Formula  Space group  Functional  Result  measured
Zn$_2$Ga$_5$  C2/c, monoclinic  DFT (r2SCAN)  mean Bader basin volume (Zn) 15.7 Å³; mean Bader basin volume (Ga) 17.7 Å³  -
Ba$_2$SeO$_5$  I4mm, tetragonal  DFT (r2SCAN)  nearest neighbours (Se–O) 1.67 Å; nearest neighbours (Ba–O) 2.74 Å  -
CuFeCr$_2$O$_7$  P1, triclinic  r2SCAN + SOC  orbital moments (spins along [0.98 1 −0.89], Cu) 0.028 μB; orbital moments (spins along [0.98 1 −0.89], Fe) 0.020 μB; orbital moments (spins along [0.66 0.68 1], Cu) 0.042 μB; orbital moments (spins along [0.66 0.68 1], Fe) 0.019 μB  -
Na$_5$LaMo$_4$O$_{16}$  I4$_1$/a, tetragonal  DFT (r2SCAN)  mean Bader charge (Na) 0.90 e; mean Bader charge (La) 2.28 e; mean Bader charge (Mo) 2.72 e; mean Bader charge (O) -1.10 e  -
FrSb$_2$S$_4$  P$\bar{1}$, triclinic  r2SCAN+rVV10 shifted to the HSE06 gap  refractive index at 589 nm (at 20° from a) 2.65; refractive index at 589 nm (at 17° from b) 3.10; refractive index at 589 nm (at 28° from c) 3.24  -
ScTa$_3$Mn$_8$  Cm, monoclinic  DFT (r2SCAN)  log moment slope with log volume 1.97; hydrostatic bulk modulus 93.3 GPa  -
HfCoAl  P$\bar{6}$2m, hexagonal  DFT (r2SCAN)  energy of formation -0.5 eV per atom  -
InAl$_2$CrS$_6$  C2/c, monoclinic  DFT (r2SCAN)  nearest neighbours (Al–S) 2.23 Å; nearest neighbours (Cr–S) 2.42 Å; nearest neighbours (In–S) 2.57 Å  -
C9H9CuIN3  P-1  r2SCAN+rVV10  volume 11 Å³ per atom  volume = 11.33 Å³/atom (100 K, diffraction)
VFeB  P-62m  DFT (r2SCAN)  energy of formation -0.5 eV per atom  -
Ac3Cu2MnO9  P-3m1  r2SCAN+U  volume 12 Å³ per atom  -
V$_5$B$_2$S  I4/mcm, tetragonal  DFT (r2SCAN)  shear modulus 191 GPa; Young's modulus 456 GPa; Poisson ratio 0.20; density 6.04 g/cm³; hydrostatic bulk modulus 250 GPa; universal anisotropy index 0.03  -
CrS6F2  C2/m  r2SCAN+rVV10 shifted to the HSE06 gap  refractive index at long wavelengths 2.30; electronic permittivity 5.29; refractive index at 589 nm 2.51; birefringence at long wavelengths 0.542; birefringence at 589 nm 0.760; onset of direct absorption at 1 per μm 2.21 eV  -
NaAg$_2$TcF$_8$  P2/m, monoclinic  r2SCAN+rVV10  distance to the next valence band of its spin 0.31 eV  -
Sr$_6$PN$_2$I$_3$  C2/m, monoclinic  r2SCAN+rVV10  energy above hull 22 meV/atom; cohesive energy 3.87 eV/atom; density 4.61 g/cm³; formation energy with spin-orbit coupling -1.432 eV/atom  -
NbPt6Sn  P4/mmm  DFT (r2SCAN)  electrons per atom (filled shells, Sn 5p) 2.6; band centre from the Fermi level (filled shells, Sn 5p) -5.35 eV  -
dimolybdenum carbide  R$\bar{3}$m, rhombohedral  DFT (r2SCAN)  volume 12 Å³ per atom  -
titanium monotelluride  P$\bar{6}$m2, hexagonal  DFT (r2SCAN)  wavelength (dip in reflectance) 540 nm; reflectance (dip in reflectance) 42 %  -
LaAu2Al2  I4/mmm  DFT (r2SCAN)  interband ε2 (0.5 eV) 46; interband ε2 (0.75 eV) 33; interband ε2 (1 eV) 28; interband ε2 (1.25 eV) 23; interband ε2 (1.5 eV) 17; interband ε2 (2 eV) 18  -
orthorhombic Cs2ZnTiS4  Fddd  r2SCAN + SOC  r2SCAN gap with the coupling 2.69 eV  -
cubic cesium perchlorate  -  DFT (r2SCAN)  r2SCAN gap without the coupling 6.31 eV  -
BaLa$_7$Mg$_5$Nb$_3$O$_{24}$  P1, triclinic  DFT (r2SCAN)  distance to the next valence band 0.11 eV  -
Na$_3$CePa$_2$Te$_6$  C2/m, monoclinic  r2SCAN+rVV10  electrons per atom (filled shells, Ce 5d) 1.9; electrons per atom (filled shells, Ce 4f) 1.2; band centre from the Fermi level (filled shells, Ce 4f) -0.68 eV; electrons per atom (filled shells, Pa 6d) 2.5; electrons per atom (filled shells, Pa 5f) 1.9; band centre from the Fermi level (filled shells, Pa 5f) -0.76 eV  -
Cr$_2$P$_3$  C2/m, monoclinic  DFT (r2SCAN)  states at the Fermi level per eV per atom of its element (Cr 3d) 0.24; states at the Fermi level per eV per atom of its element (P 3p) 0.12  -
Na(NH3)2NH2  C2221  r2SCAN+rVV10  field gradient Vzz (Na) 1.67 ×10²¹ V/m²; field gradient's asymmetry (Na) 0.50; quadrupole coupling size (Na) 4.21 MHz; highest NQR line (Na) 2.19 MHz  -
LaTeO4Cl  C2/m  DFT (r2SCAN)  electron density of states mass 2.0 m_e; effective density of conduction states at 300 K 7.3e+19 per cm³; distance to the next conduction band 0.22 eV; hole mass 2.2 m_e; hole density of states mass 9.7 m_e; effective density of valence states at 300 K 7.6e+20 per cm³  -
Nb$_3$Sb(PO$_4$)$_6$  R3, rhombohedral  DFT (r2SCAN)  energy above hull 0.0 meV/atom; cohesive energy 5.72 eV/atom; density 3.27 g/cm³; formation energy with spin-orbit coupling -2.474 eV/atom  -
CsTl$_2$PbCl$_5$  Immm, orthorhombic  r2SCAN+rVV10  volume 35 Å³ per atom  -
La3Si2O8Cl  C2/c  DFT (r2SCAN)  electron mass (along b) 24 m_e  -
CuMgInF6  P42nm  DFT (r2SCAN)  shear modulus 22.9 GPa; Young's modulus 62.9 GPa; Poisson ratio 0.38; density 4.61 g/cm³; hydrostatic bulk modulus 81.9 GPa; universal anisotropy index 1.6  -
NaTlMnBr4  P21/m  r2SCAN+U+rVV10  net moment 0.0 μB per atom  -
Zr$_2$Cu$_2$P$_3$  C2/m, monoclinic  DFT (r2SCAN)  interband ε2 (0.5 eV) 50; interband ε2 (0.75 eV) 25; interband ε2 (1 eV) 25; interband ε2 (1.25 eV) 22; interband ε2 (1.5 eV) 22; interband ε2 (2 eV) 18  -